LiN6NaSi4 [Cm, no. 8] by optB88-vdW → volume per atom 10.5 Å^3/atom
FeB-type TiSi [Pnma] by DFT-r2SCAN → volume per atom 14.8 Å^3/atom
Pt3S2Se4 [C2/m] by rev-vdW-DF2 → volume per atom 20.1 Å^3/atom
CuMg2O4Zn [Pmmm, no. 47] by MACE-MPA-0 (machine-learned potential) → volume per atom 9.8 Å^3/atom
ordered Ge0.5Sn0.5O2 [Cmmm, no. 65] by DFT-r2SCAN → volume per atom 10.7 Å^3/atom
ordered Sn0.5Si0.5O2 [P-42_1m, no. 113] by DFT-PBE → volume per atom 10.2 Å^3/atom
ordered Hf0.25Zr0.75Se2 [P-3m1, no. 164] by PET-OMat-S+D3(BJ) (machine-learned potential) → volume per atom 24.4 Å^3/atom
BiGa4Sb3 [I4mm, no. 107] by DFT-PBE (remark: doubtful) → volume per atom 26.6 Å^3/atom
ordered Cd0.2Zn0.8Te [R3m, no. 160] by DFT-PBEsol → volume per atom 29.2 Å^3/atom
CSi3 [P3m1, no. 156] by PET-OMat-S (machine-learned potential) → volume per atom 14.8 Å^3/atom
NbW6 [Fmmm] by DFT-r2SCAN → volume per atom 16.2 Å^3/atom
O4SiZn2-II by rigid-ion Morse (force field) → volume per atom 11.3 Å^3/atom; vs measured: O4SiZn2 (R-3): volume = 12.46 Å³/atom (diffraction)
Al2AsGaN2 [I-4m2, no. 119] by DFT (LDA) → volume per atom 13.8 Å^3/atom
Cd4Hg4SSeTe6 [Pmm2, no. 25] by MACE-MPA-0+D3(BJ) (machine-learned potential) → volume per atom 33.1 Å^3/atom
C2NbTi [R-3m, no. 166] by DFT-PBEsol → volume per atom 10.5 Å^3/atom
AuPt4Zn [Pm, no. 6] by DFT-PBEsol → volume per atom 15.1 Å^3/atom
Ge5MgMn6Sn [P-6m2, no. 187] by DFT-PBEsol → volume per atom 14.2 Å^3/atom
defect stannite In2Se4Zn [I-42m, no. 121] by DFT-PBEsol → volume per atom 26.6 Å^3/atom; vs measured: In2Se4Zn (I-4): volume = 26.60 Å³/atom (diffraction)
ordered Sn0.25Si0.75C [R3m, no. 160] by PET-OMAD-S (machine-learned potential) → volume per atom 11.7 Å^3/atom
Al2CHf6N [C2/m, no. 12] by DFT-r2SCAN → volume per atom 17.0 Å^3/atom
GePdPtSi [P4mm, no. 99] by DFT-PBEsol → volume per atom 14.9 Å^3/atom
Ca9GeO3Sn2 [P-3m1, no. 164] by DFT-PBE → volume per atom 22.3 Å^3/atom
CGeSi2 [P6_3mc, no. 186] by SevenNet-0 (machine-learned potential) (remark: doubtful: it relaxed to a cell whose proportions differ from the given one's by over 8%) → volume per atom 14.8 Å^3/atom
K2NbO6Ta [Imm2, no. 44] by DFT-PBE → volume per atom 13.2 Å^3/atom
CsF12KRb2Zr2 [P3m1, no. 156] by vdW-DF → volume per atom 19.1 Å^3/atom
O4SiZr [I-4m2, no. 119] by DFT-PBE → volume per atom 11.7 Å^3/atom; vs measured: O4SiZr (I41/amd): volume = 10.95 Å³/atom (diffraction)
O10TiV2W [Pmn2_1, no. 31] by DFT-r2SCAN → volume per atom 15.5 Å^3/atom
white tin (Sn) by SevenNet-0 (machine-learned potential) → volume per atom 28.8 Å^3/atom; vs measured: volume = 27.05 Å³/atom (diffraction)
CuPt-ordered In2PAs [R3m] by PET-MAD-S 1.6 (machine-learned potential) → volume per atom 27.0 Å^3/atom
O2Si [P1, no. 1] by r2SCAN+D3(BJ)-ATM → volume per atom 16.9 Å^3/atom; vs measured: volume = 14.74 Å³/atom (diffraction)
Li2Na2S3Se [P3m1, no. 156] by PBE+D3 → volume per atom 19.9 Å^3/atom
ordered Mg0.5Zn0.5O [P3m1, no. 156] by MACE-MPA-0 (machine-learned potential) → volume per atom 12.3 Å^3/atom